Simulation summary

According to HSE06, the (11-20) surface of Ca2LaAg2Ge2 (R-3m) (9.1 Å film) has a computed band gap of 0.00 eV.
At the mBEEF level, gallium incorporated on the indium sublattice (site 7 of 7) in In<sub>7</sub>NP<sub>3</sub>As<sub>3</sub> (Imm2, #44) (1 in 14) (remark: doubtful: it includes the strain energy of another functional's geometry) shows a substitution energy of -0.19 eV.
At the HSE06 level, the (110) surface of MnCo4Pd (P2/m) (4.4 Å film) shows a net moment of 2.04 μB per atom.
At the r²SCAN level, Fe<sub>2</sub>Sr<sub>3</sub>O<sub>4</sub>Cl<sub>2</sub> (I4/mmm, #139) shows a lattice constant a of 4.003 Å and a lattice constant c of 22.09 Å. In the lab, it shows a = 4.01, c = 22.65 Å.
At the r²SCAN level, RhSrGe<sub>2</sub>Si (I4mm, #107) shows a lattice constant a of 4.420 Å and a lattice constant c of 9.950 Å.
At the rVV10 level, Mo<sub>2</sub>WS<sub>5</sub>Te (Cm, #8) (remark: doubtful) shows a mean electron mass of 0.68 electron masses.
According to PBEsol, a neutral missing gallium atom (4-fold site) in Sr-In-Ga compound Sr<sub>5</sub>InGa<sub>5</sub> (P-6m2, #187) (33-atom cell, from the pure elements) has a defect formation energy of 1.46 eV.
At the PBEsol level, aluminum incorporated on the zinc sublattice (site 1 of 4) in Zn<sub>4</sub>Cd<sub>4</sub>S<sub>7</sub>Te (Pm, #6) (1 in 8) shows a substitution energy of 0.45 eV.
According to optPBE-vdW, the manganese iron germanide Mn<sub>6</sub>Fe<sub>5</sub>Ge (Cmmm, #65) has a density of states within about 0.4 eV of the Fermi level of 1.228 states/eV per atom, a spin polarisation near the Fermi level of 39.74 % and a largest spin moment on one atom of 1.959 μB.
According to rMS-RPBEl, nickel incorporated on the manganese sublattice in rubidium manganese fluoride Rb<sub>2</sub>MnF<sub>5</sub> (P4/mmm, #123) (1 in 4) (remark: doubtful: the moment doesn't fit the electron count, so bands are partly filled on this k-mesh) has a net spin moment of the cell of 2.4 μB and a largest spin moment on one atom of 3.643 μB.
According to HSE06, the GeSi<sub>3</sub>(100) surface (P-4m2, #115) (9.7 Å film, hydrogen-capped) has a computed band gap of 1.59 eV.
At the AM05 level, Hg substituting for Zn (next to 6 Pd and 8 Zn) in Pd2Zn3 (R-3m) (1 in 21) (remark: doubtful) shows a density of states within about 0.4 eV of the Fermi level of 0.227 states/eV per atom.
At the HSE06 level, the tungsten indium oxide WInO<sub>4</sub> (Pmmm, #47) shows a computed band gap of 0.00 eV.
According to MACE-MPA-0 (machine-learned potential), bromine incorporated on the oxygen sublattice in alpha-TeO<sub>2</sub> (1 in 16) has a substitution energy of 2.15 eV.
At the PBEsol+D3(BJ) level, the magnesium carbide Mg<sub>2</sub>C<sub>3</sub> (C2/m, #12) shows a computed widest gap near the Fermi level of 1.536 eV and a computed gap between filled and empty levels of 1.536 eV.
At the HSE06 level, gold incorporated on the cadmium sublattice in CdGe<sub>2</sub>O<sub>5</sub> (P-1, #2) (1 in 4) (remark: doubtful: it includes the strain energy of another functional's geometry) shows a substitution energy of 4.00 eV.